Calculated properties

SbSBr (Pnma) by r²SCAN → r2SCAN high-frequency relative permittivity 7.34
NaZnP (P4/nmm) by r²SCAN → r2SCAN high-frequency relative permittivity 7.93
KBaAs (P4/nmm) by r²SCAN → r2SCAN high-frequency relative permittivity 7.30
BeV<sub>2</sub>SiO<sub>8</sub> (C2) by r²SCAN → r2SCAN high-frequency relative permittivity 2.75
Ag<sub>2</sub>PdCl<sub>4</sub> (C2/m) by r²SCAN → r2SCAN high-frequency relative permittivity 4.16
RbNaGeF<sub>6</sub> (F-43m) by r²SCAN → r2SCAN high-frequency relative permittivity 1.90
InCl (Pnma) by r²SCAN → r2SCAN high-frequency relative permittivity 6.38
Y<sub>3</sub>SbTe<sub>2</sub>Cl<sub>2</sub> (Cmmm) by r²SCAN → r2SCAN high-frequency relative permittivity 7.17
InOCl (Pmmn) by r²SCAN → r2SCAN high-frequency relative permittivity 3.45
GaAsO<sub>3</sub> (P2<sub>1</sub>) by r²SCAN → r2SCAN high-frequency relative permittivity 3.67
CsLiSO<sub>4</sub> (P6<sub>3</sub>) by r²SCAN → r2SCAN high-frequency relative permittivity 2.32
Al<sub>2</sub>(HPO<sub>4</sub>)(H<sub>2</sub>PO<sub>4</sub>)(PO<sub>4</sub>) (P1) by r²SCAN → r2SCAN high-frequency relative permittivity 2.14
ordered Ba<sub>0.5</sub>Ca<sub>0.5</sub>MoO<sub>4</sub> (P-3m1) by r²SCAN → r2SCAN high-frequency relative permittivity 2.81
wurtzite CdS (P6<sub>3</sub>mc) by r²SCAN → r2SCAN high-frequency relative permittivity 5.40 [expt.: electronic permittivity 5.32 (wurtzite, 298 K)]
Cs2RbCl3 (P4/mmm) by r²SCAN → r2SCAN high-frequency relative permittivity 2.72
Tl<sub>2</sub>TiO<sub>3</sub> (Pnma) by r²SCAN → r2SCAN high-frequency relative permittivity 5.13
Sr2TiO4 (P21/c) by r²SCAN → r2SCAN high-frequency relative permittivity 3.46 [expt.: Sr2TiO4 (I4/mmm): electronic permittivity 4.5 (powder, infrared reflectivity fit)]
CaMgAsH (P4/nmm) by r²SCAN → r2SCAN high-frequency relative permittivity 7.41
Cs<sub>2</sub>P<sub>4</sub>O<sub>11</sub> (C2) by r²SCAN → r2SCAN high-frequency relative permittivity 2.27
CuAlSe<sub>2</sub> (P-42c) by r²SCAN → r2SCAN high-frequency relative permittivity 6.95 [expt.: CuAlSe2 (chalcopyrite, I-42d): electronic permittivity 6.3 (from refractive index squared)]
Li3Al2H8(BH4) (C2) by r²SCAN → r2SCAN high-frequency relative permittivity 2.58
Rb<sub>2</sub>Sr(O<sub>2</sub>)<sub>2</sub> (I-42d) by r²SCAN → r2SCAN high-frequency relative permittivity 2.66
ordered AuBr<sub>0.25</sub>Cl<sub>0.75</sub> (Pmm2) by r²SCAN → r2SCAN high-frequency relative permittivity 5.01
LiLuO<sub>2</sub> (P3m1) by r²SCAN → r2SCAN high-frequency relative permittivity 3.46
KLaTi<sub>2</sub>O<sub>6</sub> (I-42m) by r²SCAN → r2SCAN high-frequency relative permittivity 5.96
SrTi<sub>2</sub>O<sub>5</sub> (Pmmn) by r²SCAN → r2SCAN high-frequency relative permittivity 3.86
BaCdO<sub>2</sub> (Pnma) by r²SCAN → r2SCAN high-frequency relative permittivity 4.65
Ba<sub>3</sub>In<sub>2</sub>P<sub>4</sub> (Pnnm) by r²SCAN → r2SCAN high-frequency relative permittivity 8.72
cristobalite-type BPO<sub>4</sub> by r²SCAN → r2SCAN high-frequency relative permittivity 2.53 [expt.: electronic permittivity 2.7 (tetragonal I-4, single crystal, in the basal plane, 300 K, FTIR reflectivity)]
Pb<sub>2</sub>SnF<sub>6</sub> (Imm2) by r²SCAN → r2SCAN high-frequency relative permittivity 3.22
ordered Mg<sub>0.25</sub>Zn<sub>0.75</sub>S (P-43m) by r²SCAN → r2SCAN high-frequency relative permittivity 4.97
Si<sub>5</sub>O(PO<sub>4</sub>)<sub>6</sub> (R-3) by r²SCAN → r2SCAN high-frequency relative permittivity 2.43